With PBE, we obtain for SnGe₄SeTe₄ (Cm) ((010) plane strained biaxially by -2%) a computed Eg^dir of 0.469 eV.
Calculations on Al₄TeSeS₂ (P3m1) (uniaxial strain ∥ [11̄00]: +0.75%) with HSE06+D3(BJ) yield a computed Eg^dir of 1.866 eV.
With LDA+U, we obtain for BST 50/50 (Pm) (uniaxial strain ∥ [100]: -1.5%) a computed Eg^dir of 2.768 eV. Measurements on BaSrTi2O6 (alloy, Pm-3m) find a smallest direct gap of 3.96 eV (film, optical transmittance).
Calculations on zinc-blende ZnTe with GW (G₀W₀@PBE) yield a computed Eg^dir of 1.903 eV. In the lab, ZnTe (F-43m) shows a band gap of 2.26 eV (cubic, 300 K).
Calculations on Sn₂GeSiO₈ (Pm) ((001) plane strained biaxially by +0.75%) with GW (G₀W₀@PBE) yield a computed Eg^dir of 3.207 eV.
With PBE+U, we obtain for SrCaSn₂O₆ (P4/mmm) a computed Eg^dir of 1.227 eV.
Calculations on a freestanding sheet of ordered AlSe₀.₅S₀.₅ with HSE06@PBE yield a computed Eg^dir of 3.471 eV.
Calculations on Pb₃Se₂Te (Immm) with revTPSS yield a computed Eg^dir of 0.374 eV.
With PBE, we obtain for Ba₂ZrTiO₆ (Fm3̄m) a computed Eg^dir of 2.213 eV.
Calculations on ZrSi₃O₈ (Fmm2) with HSE06@PBE yield a computed Eg^dir of 6.562 eV.
With HSEsol, we obtain for GaAl₂As₂Sb (P3m1) a computed Eg^dir of 0.579 eV.
Calculations on 3C-carborundum (F4̄3m) ((111) plane strained biaxially by -2%) with HSE06@PBE yield a computed Eg^dir of 5.636 eV. In the lab, unstrained SiC (cubic, F-43m) shows a smallest direct gap of 6.0 eV (300 K).
Calculations on YGaN₂ (P3m1) with r2SCAN yield a computed Eg^dir of 1.454 eV.
With HSE06@PBE, we obtain for a sheet of GeSe (-2% biaxial strain in its plane) (remark: doubtful: the k-points may have missed a band edge, or a crossing of bands) a computed Eg^dir of 1.133 eV.
With optB88-vdW, we obtain for Ba₂TiPbO₆ (Fm3̄m) a computed Eg^dir of 1.267 eV.
With PBEsol, we obtain for BaSr₂Ti₃O₉ (P3̄m1) a computed Eg^dir of 2.061 eV.
Calculations on zinc-blende strontium monoxide with HSE06@PBE yield a computed Eg^dir of 4.979 eV. In the lab, SrO (phase not stated) shows a smallest direct gap of 5.79 eV (2 K, at X).
With WC, we obtain for RbPb₂PBr₂ (P6̄m2) ((0001)-plane biaxial strain: +2%, cell clamped out of plane) (remark: doubtful: the gap is so narrow that the bands may be crossed or inverted) a computed Eg^dir of 0.120 eV.
With HSE06@PBE, we obtain for B₂NP (P6̄m2) a computed Eg^dir of 0.802 eV.
Calculations on lanthanum indium oxide (R3̄c) (uniaxial strain ∥ [0001]: -1%) with LDA yield a computed Eg^dir of 2.930 eV.
Calculations on a freestanding sheet of bismuth tellurium iodide (ε_biax = -0.75% in plane) with PBE yield a computed Eg^dir of 1.942 eV.
Calculations on ordered Ga₀.₅Al₀.₅Sb (R3m) (P = 0.5 GPa) with GW (G₀W₀@PBE) yield a computed Eg^dir of 0.738 eV.
With PBEsol, we obtain for MgZn₅O₆ (P31m) ((0001) plane strained biaxially by -2.25%) a computed Eg^dir of 1.025 eV.
With SCAN, we obtain for Sr2AlTaO6 (P4/mmm) (+1.5% biaxial strain in the (001) plane) a computed Eg^dir of 1.918 eV.
With HSEsol, we obtain for strontium magnesium molybdenum oxide (Fm3̄m) a computed Eg^dir of 3.356 eV. When Sr2MgMoO6 (I4/m) is measured, the band gap is 2.7 eV (powder, diffuse reflectance).
Calculations on Ca₂OsH₆ (Fm3̄m) with GW (G₀W₀@PBE) yield a computed Eg^dir of 4.242 eV.
Calculations on Ga5AlP6 (Cm) (-2% uniaxial strain along [010]) with PBE yield a computed Eg^dir of 1.623 eV.
Calculations on AlBNP (P3m1) ((0001) plane strained biaxially by -2%) with HSE06@PBE yield a computed Eg^dir of 2.184 eV.
With HSE03, we obtain for w-boron nitride (P6₃mc) a computed Eg^dir of 9.701 eV. Measurements on BN (hexagonal layered, P63/mmc) find a smallest direct gap of 6.36 eV (film, 300 K, photocurrent excitation spectroscopy).
With HSE06, we obtain for ordered Sb₂S₁.₅Se₁.₅ (P2₁/m) ((001) plane strained biaxially by -1%) a computed Eg^dir of 1.562 eV. As measured, Sb2S1.5Se1.5 (alloy, Pnma) has a band gap of 1.33 eV (nanostructure, optical absorption).
Calculations on CdLaYO4 (I4mm) with LDA yield a computed Eg^dir of 2.043 eV.
Calculations on Bi₂As₄SeTe₈ (Cm) with LDA yield a computed Eg^dir of 0.353 eV.